First-principles data

- Fe<sub>4</sub>Ni intermetallic in R-3m, rhombohedral, (10-10) slab: DFT (r2SCAN) work function 4.18 eV
- Sr<sub>2</sub>SnBi<sub>2</sub> intermetallic in Immm, orthorhombic, (011) slab: DFT (r2SCAN) work function 3.66 eV
- barium indium oxide Ba<sub>4</sub>InO in Cmcm, orthorhombic, (010) slab: r2SCAN+rVV10 work function 2.30 eV
- lanthanum telluride LaTe<sub>3</sub> in Cmcm, orthorhombic, (010) slab: optB86b-vdW work function 5.21 eV [experiment: LaTe3 (Cmcm): work function = 4.7 eV (film, 20 nm, (010) face, Kelvin probe force microscopy immediately after exfoliation)]
- MgTiGa2 in P4/mmm, (110) surface: DFT (r2SCAN) work function 3.81 eV
- Bi5Ga2O12 in C2/m, (11-2) surface: r2SCAN+rVV10 work function 5.84 eV
- TiReB in Cmcm, (101) surface: DFT (r2SCAN) work function 4.68 eV
- scandium bromide ScBr in R-3m, rhombohedral, (0001) slab: r2SCAN+D4 work function 4.31 eV
- cesium tungsten nitride Cs<sub>3</sub>W<sub>2</sub>N<sub>5</sub> in I4<sub>1</sub>, tetragonal, (120) slab: DFT (r2SCAN) work function 3.14 eV
- zirconium tungsten silicide Zr<sub>2</sub>W<sub>3</sub>Si<sub>4</sub> in Pnma, orthorhombic, (111) slab: DFT (r2SCAN) work function 4.25 eV
- BaCu4Ge2 in R-3m, (10-17) surface: DFT (r2SCAN) work function 3.78 eV
- Pd<sub>2</sub>HfGa intermetallic in P6<sub>3</sub>/mmc, hexagonal, (10-10) slab: DFT (r2SCAN) work function 4.08 eV
- Y12Cu5In in Immm, (111) surface: DFT (r2SCAN) work function 3.27 eV
- yttrium copper arsenide YCuAs<sub>2</sub> in P4/nmm, tetragonal, (102) slab: DFT (r2SCAN) work function 3.96 eV
- Nb6Pd7 in R-3m, (11-26) surface: DFT (r2SCAN) work function 4.36 eV
- VFe4Co in P4/mmm, (111) surface: DFT (r2SCAN) work function 4.31 eV